Gd7Sc8VO16 [R-3m] / r²SCAN / atomic volume: 16.9 Å^3/atom
Ba3WN4 [Pbca, #61], (021) face / r²SCAN / ionisation energy: 2.57 eV
Ag2PbTe3 [Immm, #71] / r2SCAN+rVV10 / E_f: -0.12 eV atom⁻¹
pyrite-type PtP2 [Pa-3] / r2SCAN+rVV10 / atomic volume: 15.5 Å^3/atom [expt.: volume 15.40 Å³/atom (diffraction)]
Mn2Ir [Cmcm, #63], (131) face / r²SCAN / ΔE_O* (r2SCAN): -1.24 eV / CO adsorption energy (r2SCAN): -2.14 eV / r2SCAN adsorption energy of O relative to that of CO: 0.90 eV
Cu2HgGeTe2S2 [C2] / r2SCAN+rVV10 / mass density: 6.32 g cm⁻³ / decomposition energy (negative if stable): 55 meV/atom / cohesive energy of the solid: 3.26 eV atom⁻¹
ZnGaAsS [R3m], (11-20) surface / r2SCAN+rVV10 / ionisation energy: 5.54 eV
BaSb2O6 [P-31m], gap: HSE06, wavelength: 589, thickness: 500 / r2SCAN with independent particles and HSE06's gap / polarization-dependent absorption edge shift: 0.06 eV / absorption coefficient at 589 nm: 0.00 per μm / maximum theoretical power conversion efficiency (PCE) of a solar absorber layer 500 nm thick: 0.0 % / independent-particle electronic dielectric constant: 3.16 / Abbe no.: 46.2